Calculated properties

According to DFT (PBEsol), HfGe2TiO8 (C2/m) has a V/N of 10.4 Å³/atom.
According to GFN1-xTB (tight binding), Mo3ReS8 (P-6m2, no. 187) (-1% uniaxial strain along [11-20]) has a V/N of 17.7 Å³/atom.
At the r²SCAN+D3(BJ) level, Sn3S2Se4 (P3m1, no. 156) (-0.75% uniaxial strain along [1-100]) shows a V/N of 25.1 Å³/atom.
At the DFT (PBE) level, Pb2SbVO6 (Amm2) shows a V/N of 19.4 Å³/atom.
According to PET-OMAD-S+D3(BJ) (machine-learned potential), CdHgCl4 (C2/m, no. 12) has a V/N of 23.7 Å³/atom.
When unstrained LuOI (P4/nmm) is measured, the volume is 22.80 Å³/atom (293 K, diffraction). According to PBE+D3(BJ), LuOI (lutetium oxide iodide) (P4/nmm, no. 129) (+2% biaxial strain in the (001) plane) has a V/N of 23.0 Å³/atom.
According to DFT (PBE), Zn4TeSe3 (P-43m, no. 215) (at 8 GPa) has a V/N of 22.3 Å³/atom.
Experimentally, unstrained SiO2 (Fd-3m) has a volume of 15.04 Å³/atom (diffraction). At the Tersoff (force field) level, SiO2 (Fd-3m) (-1% biaxial strain in the (111) plane) shows a V/N of 18.0 Å³/atom.
According to DFT (r2SCAN), HfNb2CN2 (P3m1, no. 156) (+1% biaxial strain in the (11-20) plane) has a V/N of 11.3 Å³/atom.
According to DFT (PBEsol), Co2PtNi (Cmmm, no. 65) has a V/N of 11.8 Å³/atom.
According to MACE-MPA-0 (machine-learned potential), CuRh2Se4 (Fd-3m, no. 227) (-0.8% biaxial strain in the (001) plane) has a V/N of 20.1 Å³/atom.
According to PET-MAD-S 1.6+D3(BJ) (machine-learned potential), Ga2TeSe (P-6m2, no. 187) (P-6m2 order with 5% unlike pairs) has a V/N of 27.3 Å³/atom.
As measured, unstrained CsPbBr3 (Pm-3m) has a volume of 40.45 Å³/atom (diffraction). At the MACE-MPA-0 (machine-learned potential) level, cubic CsPbBr3 (Pm-3m) (+0.8% uniaxial strain along [111]) shows a V/N of 43.5 Å³/atom.
According to DFT (PBEsol), Si3Ge2Sn (Imm2, no. 44) (-2.4% uniaxial strain along [100]) has a V/N of 22.8 Å³/atom.
At the rev-vdW-DF2 level, Zn7GeO8 (Cm, no. 8) shows a V/N of 10.8 Å³/atom.
According to PET-MAD-S 1.6 (machine-learned potential), Ca3SiGe5 (R3, no. 146) has a V/N of 22.7 Å³/atom.